NpSc$_{3}$Rb$_{3}$S$_{8}$ in R$\bar{3}$m, rhombohedral by r²SCAN+rVV10 -> volume 26.0 Å³ per atom
Ba$_{6}$SbSe$_{4}$ in Cmcm, orthorhombic by r²SCAN+rVV10 -> volume 39.0 Å³ per atom
AlRh$_{4}$Mn$_{3}$ in Pmmm, orthorhombic by r2SCAN -> volume 13.8 Å³ per atom
La4CuSe3 in P2/c by r²SCAN+rVV10 -> volume 28.1 Å³ per atom
Li$_{4}$NAt in Pbcm, orthorhombic by r2SCAN -> volume 18.8 Å³ per atom
IrAg$_{2}$NaCl$_{8}$ in P2/m, monoclinic by r²SCAN+rVV10 -> volume 22.9 Å³ per atom
ordered Cs$_{1.5}$K$_{0.5}$HgH$_{4}$ in P$\bar{3}$m1, trigonal by r2SCAN -> volume 22.8 Å³ per atom
In$_{2}$ZnPd$_{8}$ in C2/m, monoclinic by r2SCAN -> volume 15.7 Å³ per atom
PbCaBa in Pnma, orthorhombic by r2SCAN -> volume 38.9 Å³ per atom
BiMgO2F in P21/m by r2SCAN -> volume 14.7 Å³ per atom
Na2Ni2B12O21 in C2/c by r²SCAN+U -> volume 9.8 Å³ per atom; vs observed: volume 9.78 Å³/atom (diffraction)
GaIr$_{2}$Mg$_{8}$ in C2/m, monoclinic by r2SCAN -> volume 18.2 Å³ per atom
Sc$_{4}$AsPTe$_{2}$ in P2/m, monoclinic by r2SCAN -> volume 22.4 Å³ per atom
Na$_{3}$ThP$_{3}$O$_{11}$ in P$\bar{1}$, triclinic by r2SCAN -> volume 12.6 Å³ per atom
Fe$_{4}$TmBaO$_{7}$ in P2$_{1}$, monoclinic by r²SCAN+U -> volume 13.7 Å³ per atom
HfBe$_{2}$Ba$_{2}$O$_{6}$ in R$\bar{3}$m, rhombohedral by r2SCAN -> volume 13.3 Å³ per atom